First-principles data

r2SCAN gives PrCuO₂ (No. 194) (remark: 4f levels left out) a calculated band gap of 2.6 eV. HSE06 predicts that KBa₃Sn₂TaO₁₀ (No. 123) has a calculated band gap of 2.4 eV. HSE06 gives Ca₁₁Si₄O₁₉ (No. 8) a calculated band gap of 4.8 eV. r2SCAN+U predicts that Na₄LiCu₅O₆F₂ (No. 11) has a calculated band gap of 0.0 eV. HSEsol gives La₁₂OsMo₁₁N₃₆ (No. 1) a calculated band gap of 1.3 eV. HSE06 predicts that Y2Bi12RuO21(TeO3) (R3) has a calculated band gap of 1.9 eV. HSE06 gives Na₂BiSbO₆ (No. 34) a calculated band gap of 2.5 eV. HSE06 predicts that K2BaGeTe4 (P-421c) has a calculated band gap of 1.4 eV. r2SCAN gives ZrNb4Si2Sb (I4/mcm) a calculated band gap of 0.0 eV. r2SCAN predicts that MgTiN2 (Pnma) has a calculated band gap of 0.9 eV. HSE06 gives YB3O6 (P63/mmc) a calculated band gap of 5.8 eV. r2SCAN predicts that TiPtAl (No. 62) has a calculated band gap of 0.0 eV. HSE06 with spin-orbit coupling predicts that PbO2 (P4/nmm) has a calculated band gap of 2.0 eV. As measured, PbO2 (β, P42/mnm) has an optical gap of 1.7 eV. HSE06 gives NaPtGa₂ (No. 62) a calculated band gap of 0.0 eV. r2SCANh gives Bi3HfGe5BO18 (P1) a calculated band gap of 4.3 eV. r2SCANh predicts that TlAgZn₁₄S₁₆ (No. 115) has a calculated band gap of 1.5 eV. DD-r2SCANH predicts that Al₃VN₄ (No. 194) has a calculated band gap of 1.6 eV. HSE06 predicts that Pd₇Se (No. 225) has a calculated band gap of 0.0 eV. r2SCAN predicts that Zr₂Nb₂C₃As (No. 194) has a calculated band gap of 0.0 eV. r2SCAN+rVV10 gives Bi12ZnO20 (I23) a calculated band gap of 0.0 eV. When it is measured, the band gap is 2.69 eV. r2SCANh predicts that wurtzite-derived beryllium silicon nitride has a calculated band gap of 6.5 eV. HSE06 predicts that Cu(BF₄)F₂ (No. 14) has a calculated band gap of 2.6 eV. HSE06 gives delafossite AgScO₂ a calculated band gap of 3.5 eV. Experiment gives it an optical gap of 3.8 eV (powder, diffuse reflectance). HSE06 gives MgGaAlSnN₄ (No. 82) a calculated band gap of 2.9 eV. HSE06 with spin-orbit coupling gives Bi₃SbS₆ (No. 166) a calculated band gap of 0.4 eV. HSE06 predicts that Rb₄MgBr₆ (No. 167) has a calculated band gap of 5.3 eV. r2SCAN gives Li2CdGeO4 (I-42m) a calculated band gap of 2.8 eV. HSE06 predicts that KSr₂Y₂Ge₂O₈(AsO₄) (No. 11) has a calculated band gap of 4.8 eV. HSE06 gives AuPO3 (C2/c) a calculated band gap of 2.6 eV. r2SCAN gives ScAgAl₃ (No. 65) a calculated band gap of 0.0 eV. r2SCAN gives Ni12Cu4Zn6PbBi2 (P4/mmm) a calculated band gap of 0.0 eV. HSE06 predicts that InAl₂P₃ (No. 9) has a calculated band gap of 2.3 eV.